First-principles data

HfPtZn [P-62m] / GGA-PBEsol / formation energy -0.80 eV per atom
AgMoCa2O6 [C2/m] / r²SCAN / formation energy -2.26 eV per atom
BiSnAu2 [Pmmn] / r²SCAN / formation energy -0.07 eV per atom
Zn3Ru6V2Nb [Immm] / AM05 (remark: doubtful: it includes the strain energy of another functional's geometry) / formation energy -0.20 eV per atom
ordered SrNa2Se1.5S0.5 [Cm] / PBEsol+D3(BJ) (remark: doubtful: it includes the strain energy of another functional's geometry) / formation energy -1.60 eV per atom
Pt3NiV6 [Amm2] / SOGGA / formation energy -0.38 eV per atom
Zn3Ni2Hf2 [C2/m] / GGA-PBEsol / formation energy -0.39 eV per atom
Zn2CdBeS4 [Cm] / r2SCAN+D4 / formation energy -0.99 eV per atom
GaAlInP2As [C2] / SOGGA / formation energy -0.29 eV per atom
Pt3CoSe6 [R-3] / OFR2 / formation energy -0.28 eV per atom
AuCu3Al2 [I41/amd] / r²SCAN / formation energy -0.24 eV per atom
InPd2 [Pnma] / WC (remark: doubtful: it includes the strain energy of another functional's geometry) / formation energy -0.49 eV per atom [experimental value: formation enthalpy -181.2 kJ/mol (powder, 320 K, liquid-tin solution calorimetry)]